* K1 O6 Ru2 Sc1 in P4/mmm: AM05 cell volume per atom 11.3 Å3/atom
* Cs2TlCl5 in I4mm, -0.75% uniaxial strain along [110]: r2SCAN0 cell volume per atom 36.6 Å3/atom [experimental value: unstrained Cs2TlCl5 (Pnma): volume 32.49 Å³/atom (diffraction)]
* Al2 Ga3 Zr3 in Pmmm, (100) biaxial strain, ε = -0.75%: PET-OMat-S (machine-learned potential) cell volume per atom 18.3 Å3/atom
* Ga5P2As3 in I-4m2: DFT (r2SCAN) cell volume per atom 21.7 Å3/atom
* ordered RbK0.5Na0.5CuP in Pm: PET-OMat-S (machine-learned potential) cell volume per atom 27.2 Å3/atom
* Cu3 Mg3 P4 in P-43m: DFT (LDA) cell volume per atom 17.0 Å3/atom
* TiRh in Pmma: HSEsol cell volume per atom 14.2 Å3/atom [experimental value: TiRh (P4/mmm): volume 14.95 Å³/atom (diffraction)]
* Cs1 F1 Ge1 O3 Pb1 in P-6m2: WC cell volume per atom 20.8 Å3/atom
* In4GaN4As in I-4m2: DFT (PBEsol) cell volume per atom 16.6 Å3/atom
* Ni1 Pt1 in P2/m, +3% [001] uniaxial strain: MEAM (force field) cell volume per atom 13.2 Å3/atom
* Br4 Cs2 F2 Ti1 in C2/m: hybrid DFT (HSE06) cell volume per atom 34.3 Å3/atom
* OsCuO3 in R-3: optPBE-vdW (remark: doubtful: it relaxed to a cell whose proportions differ from the given one's by over 8%) cell volume per atom 11.2 Å3/atom
* Br12 Ni1 Ta2 in P-1: r2SCAN+rVV10 cell volume per atom 27.8 Å3/atom
* ordered MgYRh2Sn0.5Si1.5 in C2/m, ordered, space group P-1, 46% unlike pairs: MACE-MPA-0 (machine-learned potential) cell volume per atom 17.8 Å3/atom
* Co1 Cu5 Pt4 in C2/m: DFT (r2SCAN) cell volume per atom 13.2 Å3/atom
* Co1 La1 Pt1 Si2 in P4/nmm, spin polarisation off: DFT (PBEsol) cell volume per atom 16.8 Å3/atom
* Cr7 Ge1 in Pm-3, (111) biaxial strain, ε = -2%: DFT (r2SCAN) cell volume per atom 11.4 Å3/atom
* Al1 Hf2 K1 O6 in Amm2: DFT (r2SCAN) cell volume per atom 13.8 Å3/atom
* ordered In0.75Ga0.25P0.5Sb0.5 in Cm: PET-MAD-S 1.6+D3(BJ) (machine-learned potential) cell volume per atom 28.1 Å3/atom
* L12 TaCo3: PET-OMat-S (machine-learned potential) cell volume per atom 12.0 Å3/atom [experimental value: volume 12.36 Å³/atom (diffraction)]
* Mn4 Nb1 Ti1 in P-3m1: HSE03 cell volume per atom 12.4 Å3/atom
* TaNb5P6 in Amm2, -3% biaxial strain in the (100) plane: PET-MAD-S 1.6 (machine-learned potential) cell volume per atom 15.3 Å3/atom
* Pt5 Sb1 Sc1 in P4/mmm, external pressure of 4.5 GPa: DFT (r2SCAN) cell volume per atom 16.9 Å3/atom
* As2 La1 Ni1 in P4/nmm, (001) biaxial strain, ε = +1%: DFT (r2SCAN) cell volume per atom 20.6 Å3/atom